First-principles data

| formula | space group | method | result | observed |
|---|---|---|---|---|
| SrMgTiO4 (strontium magnesium titanium oxide) | P4/nmm | r²SCAN | heat of formation -3.25 eV/atom | - |
| ordered ZrI0.5Br1.5 | P-6m2 | r2SCAN+rVV10 | heat of formation -1.37 eV/atom | - |
| 1144-type CsCaFe4As4 | - | r²SCAN | shear modulus μ 24 GPa; tensile modulus 61 GPa | - |
| Sr-Ca-Al compound Sr5Ca2Al7 | R-3m | r²SCAN | V/N 29.1 Å³/atom | - |
| Rb2KMnF6 (rubidium potassium manganese fluoride) | I4/m | r2SCAN+U | heat of formation -3.00 eV/atom | - |
| Nb2P5 (niobium phosphide) | P21/m | derived from the RPA on formation and cohesion (on PBEsol's orbitals) | formation energy per phosphorus atom in the random phase approximation -0.89 eV | - |
| Ti6Mn7H2 (titanium manganese hydride) | C2 | r²SCAN | formation energy ΔE_cp relative to the most competing phases 41 meV atom⁻¹ | - |
| cryolite-type sodium hexafluoroyttrate | P21/c | r²SCAN | magnetic moment per atom 0.00 Bohr magnetons per atom | - |
| B3 Ca1 Ge1 | P2/m | GGA-PBE | formation energy ΔE_cp relative to the most competing phases 49 meV atom⁻¹ | - |
| FeCl3 (iron(III) chloride) | R-3 | GGA-PBE | maximum local magnetic moment 3.77 Bohr magnetons; magnetization 0.00 T; energetic preference for ferromagnetism over the lowest-lying alternative ordering -45 meV per magnetic atom | ordered moment = 4.3 μB (for Fe, 4.2 K, neutron diffraction) |
| NaBa2CmTe4 | I4/mmm | r²SCAN | density 5.57 g/cc; formation energy ΔE_cp relative to the most competing phases 80 meV atom⁻¹; cohesive energy of the solid 3.98 eV/atom | - |
| Sc-Ir-Ga compound Sc3Ir2Ga3 | P-6m2 | GGA-PBE | density 8.37 g/cc; formation energy ΔE_cp relative to the most competing phases -5 meV atom⁻¹; cohesive energy of the solid 5.16 eV/atom; electronic DOS g(E_F) 0.24 per eV per atom | - |
| TlPrHgTe3 (thallium praseodymium mercury telluride) | R3m | r2SCAN+rVV10 | B_0 36 GPa | - |
| Ce-Rh-In compound Ce2RhIn8 | P4/mmm | GGA-PBE | density 7.91 g/cc; formation energy ΔE_cp relative to the most competing phases -3 meV atom⁻¹; cohesive energy of the solid 3.43 eV/atom; electronic DOS g(E_F) 1.30 per eV per atom | - |
| NbMo6S8 (niobium molybdenum sulfide) | R-3 | r²SCAN | density 5.91 g/cc; cohesive energy of the solid 5.01 eV/atom; electronic DOS g(E_F) 0.283 per eV per atom | - |
| BaCrO3(TeO3) | P21 | r2SCAN+U | V/N 17.1 Å³/atom | - |
| Cd(OH)2 | Pna21 | HSE | calculated smallest direct gap 3.40 eV | - |
| V2F7 (vanadium fluoride) | C2/c | r2SCAN+U | V/N 14.3 Å³/atom | - |
| V4Se8SI4 | P4/nmm | r2SCAN+rVV10 | V/N 29.2 Å³/atom | - |
| Y4BiO4Br | Imma | r²SCAN | density 6.08 g/cc; formation energy ΔE_cp relative to the most competing phases -10 meV atom⁻¹; cohesive energy of the solid 6.29 eV/atom | - |
| WRe2B | Cmcm | r²SCAN | magnetic moment per atom 0.00 Bohr magnetons per atom | - |
| CsAgO2 (cesium silver oxide) | Cmcm | r²SCAN | calculated VBM–CBM gap 1.51 eV | - |
| As2 F7 Mn2 Y3 | P4mm | r2SCAN+U | maximum local magnetic moment 4.19 Bohr magnetons; magnetization 0.00 T; energetic preference for ferromagnetism over the lowest-lying alternative ordering -331 meV per magnetic atom | - |
| Ba2NiThO6 (barium nickel thorium oxide) | Fm-3m | r2SCAN+U | magnetic moment per atom 0.00 Bohr magnetons per atom | - |
| Sr4SnRu3O12 (strontium tin ruthenium oxide) | P21/c | r²SCAN | density 6.45 g/cc; formation energy ΔE_cp relative to the most competing phases 22 meV atom⁻¹; cohesive energy of the solid 5.31 eV/atom; electronic DOS g(E_F) 0.05 per eV per atom | - |
| LuOCl (lutetium oxychloride) | R-3m | an optimally tuned hybrid (PBE-based) | optimally tuned short-range exact-exchange fraction 43.6 %; spread of the Wannier function used for tuning 1.45 Å² | - |
| CsCoO2 (cesium cobalt oxide) | P212121 | r2SCAN+U | density 5.16 g/cc; formation energy ΔE_cp relative to the most competing phases 21 meV atom⁻¹ | - |
| Na2OsTaO6 (sodium osmium tantalum oxide) | C2/m | r²SCAN | density 7.44 g/cc; formation energy ΔE_cp relative to the most competing phases 9 meV atom⁻¹; cohesive energy of the solid 5.69 eV/atom; electronic DOS g(E_F) 0.06 per eV per atom | - |
| TiNbO4 (titanium niobium oxide) | Cmmm | r²SCAN | V/N 11.2 Å³/atom | - |
| Mo2S3 (dimolybdenum trisulfide) | P21/m | r2SCAN+D4 | heat of formation -0.85 eV/atom | formation enthalpy = -98 kcal/mol, or -0.85 eV/atom (298 K) |
| ScNi2B2 (scandium nickel boride) | C2/c | r²SCAN | B_0 176 GPa | - |
| Cl5 O2 Ta1 W1 | Immm | r2SCAN+rVV10 | magnetic moment per atom 0.00 Bohr magnetons per atom | - |